First-principles data

According to hybrid DFT (HSE06), the (10-10) face of hexagonal Ni1 Sn1 (P6_3/mmc) (13.6-Å-thick slab) has a theoretical band gap of 0.00 eV.
At the hybrid DFT (HSE06) level, SrRhAs (P63/mmc) shows a theoretical band gap of 0.00 eV.
According to DFT (PBEsol), the (100) face of tetragonal Ga2 Hf1 Zr2 (P4/mbm) (7.2-Å-thick slab) has a theoretical band gap of 0.00 eV.
According to WC, the (10-10) face of hexagonal C1 Sn1 Y2 (P6_3/mmc) (15.5-Å-thick slab) has a theoretical band gap of 0.00 eV.
According to hybrid DFT (HSE06), the (100) face of orthorhombic Co2 Sc2 Si1 (Immm) (7.5-Å-thick slab) has a theoretical band gap of 0.00 eV.
At the hybrid DFT (HSE06) level, orthorhombic Ga1 Nb2 Pd4 Tl1 (Pmmm) shows a theoretical band gap of 0.00 eV.
At the SCAN+rVV10 level, monoclinic Br1 F2 Hg1 Rb1 (P2_1/m) shows a theoretical band gap of 2.73 eV.
At the hybrid DFT (HSE06) level, the (010) face of orthorhombic P1 Pd2 Sn1 (Pnma) (9.2-Å-thick slab) shows a theoretical band gap of 0.00 eV.
At the rMS-RPBEl level, the (100) face of orthorhombic Ir5 Ru1 (Cmmm) (7.6-Å-thick slab) shows a theoretical band gap of 0.00 eV.
According to HSEsol, a (100) surface slab of Ca1 Cl4 Cs1 Rb1 (~8 Å thick) has a theoretical band gap of 5.74 eV.
At the hybrid DFT (HSE06) level, tetragonal In1 Zn1 Zr2 (P4/mmm) shows a theoretical band gap of 0.00 eV.
According to HISS+SOC, monoclinic ordered Mg0.5Cd0.25Hg0.25Se (Cm) has a theoretical band gap of 2.12 eV.
At the r2SCAN+D3(BJ) level, Sr4Ag (I4/m) shows a theoretical band gap of 0.00 eV.
At the rMS-RPBEl level, the (001) face of NaCl-type thorium monocarbide (5.3-Å-thick slab) shows a theoretical band gap of 0.00 eV. In experiments on bulk ThC (Fm-3m), the band gap is 0 eV (a metal, no gap).
At the hybrid DFT (HSE06) level, the (110) face of orthorhombic As4 Cu1 Ge3 (Pmn2_1) (10.4-Å-thick slab) shows a theoretical band gap of 0.47 eV.
At the hybrid DFT (HSE06) level, trigonal Al1 C1 Nb1 Zr1 (P-3m1) shows a theoretical band gap of 0.00 eV.
At the HSEsol level, tetragonal Nb4 Si3 Ta1 (I4/mcm) shows a theoretical band gap of 0.00 eV.
According to DFT (r2SCAN), orthorhombic lead aluminate (PbAl2O4) (Ama2) has a theoretical band gap of 4.45 eV.
According to hybrid DFT (HSE06), monoclinic Al6 As2 N1 P3 (Pm) has a theoretical band gap of 0.85 eV.
At the GW (G0W0 from r2SCAN) level, tetragonal ordered BeSn0.5Si0.5P2 (I-4) shows a theoretical band gap of 1.76 eV.
At the BLYP level, tetragonal Ag1 Bi3 Te4 (I4/mmm) shows a theoretical band gap of 0.00 eV.
At the HSE03 level, the (010) surface of HfGeN2O (Cc) (12.3 Å film) shows a theoretical band gap of 2.71 eV.
At the hybrid DFT (HSE06) level, a (110) film of TiRuRhZn (about 9 Å thick, with Co for the outermost Rh) shows a theoretical band gap of 0.00 eV.
At the rev-vdW-DF2 level, tetragonal Cu1 Ge2 Hf1 (P4/nmm) shows a theoretical band gap of 0.00 eV. In the lab, it shows a band gap of 0 eV (a metal, no gap).
At the DFT (r2SCAN) level, the (110) face of monoclinic Bi2 Ge2 O7 (C2/m) (5.7-Å-thick slab) shows a theoretical band gap of 3.18 eV.
At the HSE03 level, triclinic Fe3 Ni2 Pd2 (P-1) shows a theoretical band gap of 0.00 eV.
At the DFT (PBEsol) level, the (100) surface of BaCdBiF (P4/nmm) (6.9 Å film) shows a theoretical band gap of 0.23 eV.
At the r2SCAN+D3(BJ) level, V2O5 (C2/m) shows a theoretical band gap of 1.96 eV. Experimentally, V2O5 (orthorhombic alpha-V2O5, Pmmn) has an optical gap of 2.47 eV (powder, UV-Vis absorption).
According to hybrid DFT (HSE06), the (110) face of monoclinic Ga4 Ir2 Sc3 (C2/m) (7.8-Å-thick slab) has a theoretical band gap of 0.00 eV.
At the HISS level, a sheet of NiRe2O8 (P-3m1) (1 layer) shows a theoretical band gap of 5.99 eV.
According to MS0, L12 TiNi3 has a theoretical band gap of 0.00 eV.
According to hybrid DFT (HSE06), the (110) face of tetragonal Al5 Cu1 Rh4 (P4/mmm) (8.4-Å-thick slab) has a theoretical band gap of 0.00 eV.